| Formula | Symmetry | Case | Theory | Remark | Result | experiment |
|---|---|---|---|---|---|---|
| ordered CdSe0.5Te0.5 | R-3m | - | LAK | - | density of states within about 0.2 eV of the Fermi level 0.184 states/eV per atom; mean Fermi velocity 4.277 10⁵ m/s | - |
| CuBiCl4 | Cmmm | - | SevenNet-l3i5 (machine-learned potential) | - | lowest optical phonon at the zone centre (negative if imaginary) -71.57 cm⁻¹ | - |
| paraelectric LiNbO3 | R-3c | - | PBEsol | doubtful: it includes the strain energy of another functional's geometry | formation energy -2.68 eV/atom | LiNbO3 (R3c): formation enthalpy -1338 kJ/mol |
| Mg2Pb (dimagnesium plumbide) | Fm-3m | (001) in-plane biaxial strain of +1.5%, no out-of-plane cell relaxation | PET-OMat-S (machine-learned potential) | without LO-TO splitting | highest zone-center phonon frequency 190 cm-1 | - |
| CuZnSe2 | R3m | - | LDA | - | density of states within about 0.2 eV of the Fermi level 0.490 states/eV per atom; mean Fermi velocity 4.488 10⁵ m/s | - |
| Sc2ZnGeO6 | P-6m2 | - | MACE-MPA-0 (machine-learned potential) | - | elastic constant C44 62.55 GPa | - |
| Ca2N (calcium subnitride) | R-3m | - | PBE+D3 | - | volume 23.8 Å³/atom | volume 24.02 Å³/atom (298 K, diffraction) |
| NaLuO2 | R-3m | - | PBEsol | - | calculated smallest direct gap 3.457 eV | - |
| Ti3Pt3Ge2Si | P3m1 | (0001) in-plane biaxial strain of +1%, no out-of-plane cell relaxation | PBE | - | calculated smallest direct gap 1.303 eV | - |
| elemental gallium-II | I-43d | uniaxial strain ε = +1.5% along [110] | PBE | - | density 6.086 g/cm³; mean distance to the nearest neighbour 2.835 Å; shortest distance from Ga to its first shell of neighbours 2.832 Å; longest distance from Ga to its first shell of neighbours 2.891 Å; mean transverse strain -0.491 % | unstrained Ga (orthorhombic, Cmce): density 5.904 g/cm³ (302.8 K, solid) |
| eskolaite (chromium sesquioxide) | - | - | PBE | - | volume 9.7 Å³/atom | volume 9.66 Å³/atom (diffraction) |
| Zn2CrMn2O8 | Pmn21 | - | PBE+U | - | largest spin moment on one atom 3.160 μB | - |
| La2YAlO6 | R-3 | - | LDA | - | calculated smallest direct gap 4.355 eV | - |
| TaNbO5 | Pmn21 | +0.5% uniaxial strain along [010] | MACE-MPA-0 (machine-learned potential) | - | energy relative to the unstrained cell 0.228 meV/atom; uniaxial stress, positive in tension 0.997 GPa | - |
| ε-GaTe | P-6m2 | - | PBE | doubtful: it includes the strain energy of another functional's geometry | energy relative to the P63/mmc structure 0.07 meV/atom | - |
| Li12Mn4SO11 | Amm2 | under biaxial strain of +1% in the (010) plane | PBEsol | not the ground state | calculated band gap 0.00 eV | - |
| Ba2ZrTiO6 | Pmm2 | under biaxial strain of -3% in the (001) plane | PBEsol | - | mean in-plane stress, positive in tension -9.683 GPa | - |
| BiCo6InN2 | P4/mmm | - | PBEsol | - | formation energy -0.01 eV/atom | - |
| GaAlN2 | P3m1 | - | PBEsol | - | lowest optical phonon at the zone centre (negative if imaginary) 181.3 cm⁻¹; mean electronic relative permittivity 5.128; long-wavelength refractive index (mean over directions) 2.265; birefringence (extraordinary less ordinary index) 0.040 | Al0.5Ga0.5N (alloy, P63mc): electronic permittivity 4.4 (film, in the basal plane, infrared ellipsometry) |
| ZrTiN2 | P2/m | - | PBE | - | lattice constant a 5.426 Å; lattice constant b 3.137 Å; lattice constant c 10.40 Å; density 6.363 g/cm³; mean distance to the nearest neighbour 2.190 Å; β of the conventional cell 99.95 ° | - |
| MnFeP2 | Pmn21 | - | PBEsol | - | volume 11.0 Å³/atom | - |
| GaP | I4mm | at 1.5 GPa | optB88-vdW | - | density of states at the Fermi level 0.378 states/eV per atom; mean Fermi velocity 8.126 10⁵ m/s | - |
| In2GeHfO7 | Cm | - | HSE06@PBE | - | calculated smallest direct gap 4.138 eV | - |
| HfZrNiAl | F-43m | - | PBEsol | - | lattice constant a 6.467 Å; density 8.729 g/cm³; mean distance to the nearest neighbour 2.800 Å | - |
| VSe2 (vanadium(IV) selenide) | - | two-dimensional (2D) nanosheet, same cell size and shape as TaSe2 | PBE | doubtful | density of states within about 0.2 eV of the Fermi level 0.469 states/eV per atom; spin polarisation near the Fermi level 71.56 % | - |
| W3TaSe3Te5 | Pm | - | r²SCAN+D3(BJ) | - | mean distance from the Ta site to its 8 nearest neighbours 2.789 Å | - |
| AlIn3NSb3 | R3m | - | PET-OMat-S+D3(BJ) (machine-learned potential) | - | volume 27.3 Å³/atom | - |
| Zr2Rh4AlSb | R-3m | - | PBEsol | without LO-TO splitting | highest zone-center phonon frequency 337 cm-1 | - |
| MnFeP2Te6 | - | sheet | optB86b-vdW | - | net magnetic moment 0.48 μB/atom | - |
| HfSi4C5 | I-4 | - | PBE | - | mean electron effective mass 1.42 m_e | - |
| MoTe2 | - | sheet | r2SCAN | without LO-TO splitting | highest zone-center phonon frequency 293 cm-1 | - |
| ordered Hf0.5Zr0.5 | P-6m2 | under biaxial strain of -3% in the (0001) plane | TPSS | - | density of states within about 0.2 eV of the Fermi level 0.982 states/eV per atom; mean Fermi velocity 3.165 10⁵ m/s | - |